Computed values

[r2SCAN+rVV10] PbCu2O2 (space group C2/c), (001) surface plane: surface energy = 0.89 J/m2
[r2SCAN] barium lutetium tantalate (Ba2LuTaO6) (space group Fm-3m): density = 8.19 g/cm³, energy above competing phases = -100 meV/atom, cohesive energy = 6.83 eV/atom
[r2SCAN] Sr2Pt2BBr2 (space group I4/mmm): net moment = 0.00 μB/atom
[r2SCAN] SmCo2Ni2Sb (space group Cmmm) (remark: 4f moments left out): net moment = 0.78 μB/atom
[r2SCAN-D4] Ni(cyanogen)[Pt(CN)4]: binding of SO2 = 55.6 kJ/mol, binding of N2O = 30.5 kJ/mol, density = 1.66 g/cm³, largest sphere that passes = 3.8 Å
[r2SCAN+rVV10] Zr3Bi2H4 (space group I4/mmm): volume = 14.4 Å³/atom
[r2SCAN solubilities by mass action, with pair-diffusion equations] Ga-doped Ge (30 nm, 4×10²⁰ cm⁻³) on P-doped Ge (1×10¹⁷ cm⁻³) annealed for 600 s at 550 °C: active dopant at the surface = 37.9 10¹⁹ cm⁻³
[PBE] BaZnSi (space group P4/nmm): energy of formation = -0.36 eV/atom
[r2SCAN] C15 ZrNi2: density = 8.39 g/cm³, energy above competing phases = 56 meV/atom, cohesive energy = 5.39 eV/atom, states at Fermi level = 0.97 per eV per atom
[r2SCAN] Cs2NbVO6 (space group Pmc2_1), no spin: volume = 20.2 Å³/atom
[r2SCAN] InSn2TaO8 (space group C2/c): density = 7.63 g/cm³, energy above competing phases = 37 meV/atom, cohesive energy = 5.51 eV/atom
[PBEsol] ZrIr3B4 (space group P6_3/m): net moment = 0.00 μB/atom
[r2SCAN] ScHfV2Si2 (space group P-3m1), (10-12) surface plane: work function = 3.82 eV
[r2SCAN] hexagonal pentavanadium trisilicide: volume = 13.2 Å³/atom; vs expt.: V5Si3 (I4/mcm): volume 13.21 Å³/atom (diffraction)
[r2SCAN+rVV10] CaCdN (space group P4/nmm): volume = 17.3 Å³/atom
[r2SCAN] SrSnN2 (space group I-42d): energy of formation = -0.49 eV/atom
[r2SCAN] AcPt2Sn2 (space group I4/mmm), (112) surface plane: work function = 3.91 eV
[HSE (32% exact exchange)] Al42Ga4In2N48 containing oxygen as an impurity: energy over the unstrained binaries = 29 meV per cation
[r2SCAN+rVV10] rubidium germanium triiodide (RbGeI3) (space group P2_12_12_1): density = 4.40 g/cm³, energy above competing phases = 13 meV/atom, cohesive energy = 2.73 eV/atom
[r2SCAN+rVV10] beryllium aluminium oxide (BeAl2O4) (space group Fd-3m): density = 3.73 g/cm³, energy above competing phases = 53 meV/atom, cohesive energy = 6.49 eV/atom; vs expt.: BeAl2O4 (chrysoberyl, Pnma): density 3.71 g/cm³ (single crystal, specific gravity)
[r2SCAN] AcZrTa5W3 (space group P4/nmm): volume = 19.9 Å³/atom
[r2SCAN+rVV10] Sc2CI2 (space group R-3m): barrier to sliding = 1.13 meV/Å²
[r2SCAN+rVV10] K2La2Bi2O (space group I4/mmm): net moment = 0.00 μB/atom
[r2SCAN] UCoAs2 (space group P4/nmm) (remark: the magnetic order is undecided): largest atomic moment = 2.00 μB, magnetisation = 0.09 T, size of the spin polarisation at Fermi level = 49 %, lead of parallel spins over the best other order = -82 meV per magnetic atom; vs expt.: saturation moment per atom 0.45 μB